Calculated properties

CaPd₃Au₂ (space group P6/mmm, #191), Ca-site La (LaCa), substituted fraction x = 1/6 by DFT (r2SCAN) → lattice parameter along the a axis 5.414 Å, unit cell dimension c 4.502 Å, average nearest-neighbor distance at the 18-coordinate dopant site 3.396 Å, change in cell volume per atom 0.520 %
In6NP4As (space group R3) by DFT (r2SCAN) → lattice parameter along the a axis 7.066 Å, unit cell dimension c 20.05 Å
Ba2MgZn3Ga4 (space group P-4m2) by DFT (r2SCAN) → lattice parameter along the a axis 4.501 Å, unit cell dimension c 11.28 Å
chalcopyrite silver selenogallate (space group I-42d, #122), Ag-site Ir (IrAg), substituted fraction x = 1/8 by DFT (r2SCAN) → lattice parameter along the a axis 6.006 Å, unit cell dimension c 10.92 Å, average nearest-neighbor distance at the 4-coordinate dopant site 2.447 Å, change in cell volume per atom -1.024 %
ScCo₄Al₈ (space group Immm, #71) by DFT (r2SCAN) → lattice parameter along the a axis 5.024 Å, cell length b 8.380 Å, unit cell dimension c 8.381 Å
TiSnPt₂S₈ (space group P2/m, #10) by r2SCAN+rVV10 → lattice parameter along the a axis 6.198 Å, cell length b 3.542 Å, unit cell dimension c 10.93 Å
HfTi₂C₂N (space group P3m1, #156) by DFT (r2SCAN) → lattice parameter along the a axis 3.123 Å, unit cell dimension c 7.613 Å, crystal density 8.062 g cm⁻³, avg. NN distance r_NN 2.186 Å, minimum interatomic distance 2.139 Å
YHOS (space group P2₁/m, #11) by hybrid DFT (HSE06) → lattice parameter along the a axis 5.442 Å, cell length b 3.918 Å, unit cell dimension c 6.341 Å, crystal density 3.700 g cm⁻³, avg. NN distance r_NN 1.750 Å, angle between the a and c axes of the conventional cell 113.7 °
Y₅SbSe₄ (space group C2/m, #12) by DFT (r2SCAN) → lattice parameter along the a axis 7.188 Å, cell length b 20.63 Å, unit cell dimension c 4.145 Å
LaCuSe₂ (space group P2₁/c, #14), Se-site Cl (ClSe) (3-fold site), substituted fraction x = 1/16 by DFT (r2SCAN) → lattice parameter along the a axis 6.755 Å, cell length b 7.650 Å, unit cell dimension c 7.382 Å, average nearest-neighbor distance at the 3-coordinate dopant site 2.823 Å, change in cell volume per atom 1.410 %
Sr4Bi2O (space group P21/m), S substituting for O, 1 in 4 by DFT (r2SCAN) → lattice parameter along the a axis 7.257 Å, cell length b 7.443 Å, unit cell dimension c 9.909 Å, average nearest-neighbor distance at the 4-coordinate dopant site 2.708 Å, change in cell volume per atom 3.377 %
WPt₁₄Pd (space group P4/mmm, #123), Pt-site Ag (AgPt) (site 1 of 5), substituted fraction x = 1/28 by DFT (r2SCAN) → lattice parameter along the a axis 5.583 Å, unit cell dimension c 7.846 Å, average nearest-neighbor distance at the 12-coordinate dopant site 2.809 Å, change in cell volume per atom 0.254 %
CeFeGe₃ (space group Fmm2, #42) by DFT (r2SCAN) → lattice parameter along the a axis 6.025 Å, cell length b 6.027 Å, unit cell dimension c 9.889 Å, crystal density 7.654 g cm⁻³, avg. NN distance r_NN 2.432 Å, mean nearest-neighbour (NN) distance of cerium for a coordination number of 17 3.262 Å
NiAs-type magnesium telluride (space group P6₃/mmc, #194), Te-site Ge (GeTe), x_Ge = 6.25% by DFT (r2SCAN) → lattice parameter along the a axis 4.173 Å, unit cell dimension c 6.927 Å, average nearest-neighbor distance at the 6-coordinate dopant site 2.887 Å, change in cell volume per atom -0.798 %
La₆CoZn₂ (space group P-62m, #189), Zn-site Al (AlZn), substituted fraction x = 1/6 by DFT (r2SCAN) → lattice parameter along the a axis 8.825 Å, unit cell dimension c 3.789 Å, average nearest-neighbor distance at the 11-coordinate dopant site 3.404 Å, change in cell volume per atom 0.207 %
hafnium triselenide (space group P2₁/m, #11) by r2SCAN+rVV10 → lattice parameter along the a axis 5.404 Å, cell length b 3.726 Å, unit cell dimension c 9.463 Å, angle between the a and c axes of the conventional cell 97.63 °; vs lab value: a = 5.379 Å (295 K, powder X-ray diffraction, on the paper's own axes)
Sr₇Ag₃ (space group P6₃mc, #186) by DFT (r2SCAN) → lattice parameter along the a axis 11.34 Å, unit cell dimension c 7.311 Å
In₅GaAs₆ (space group P3m1, #156), As-site N (NAs) (site 6 of 6), substituted fraction x = 1/18 by DFT (r2SCAN) → lattice parameter along the a axis 4.211 Å, unit cell dimension c 20.83 Å, average nearest-neighbor distance at the 4-coordinate dopant site 2.232 Å, change in cell volume per atom -3.295 %
In3Ga4AlAs8 (space group Pm) by hybrid DFT (HSE06) → lattice parameter along the a axis 6.792 Å, cell length b 4.117 Å, unit cell dimension c 14.27 Å, crystal density 5.200 g cm⁻³, avg. NN distance r_NN 2.491 Å, angle between the a and c axes of the conventional cell 90.02 °
TeOSe (space group P2₁/m, #11) by r2SCAN+D3(BJ) → lattice parameter along the a axis 4.284 Å, cell length b 3.701 Å, unit cell dimension c 7.876 Å
Hf2ZrS4Se2 (space group P3m1), Br substituting for Se (next to 3 Hf), 1 in 8 by r2SCAN+D3(BJ) → lattice parameter along the a axis 3.672 Å, unit cell dimension c 18.00 Å, average nearest-neighbor distance at the 3-coordinate dopant site 2.777 Å, change in cell volume per atom -0.244 %
V₇Ir (space group I4/mmm, #139) by DFT (r2SCAN) → lattice parameter along the a axis 4.209 Å, unit cell dimension c 11.92 Å
HfSiO4 (space group I41/amd), Ru substituting for Hf, 1 in 8 by DFT (r2SCAN) → lattice parameter along the a axis 6.548 Å, unit cell dimension c 6.005 Å, average nearest-neighbor distance at the 8-coordinate dopant site 2.213 Å, change in cell volume per atom -0.470 %
TiV₂Ir (space group F-43m, #216), vanadium-site Nb (Nb_V) (next to 4 Ti and 4 V), substituted fraction x = 1/16 by DFT (r2SCAN) → lattice parameter along the a axis 6.078 Å, average nearest-neighbor distance at the 8-coordinate dopant site 2.657 Å, change in cell volume per atom 0.967 %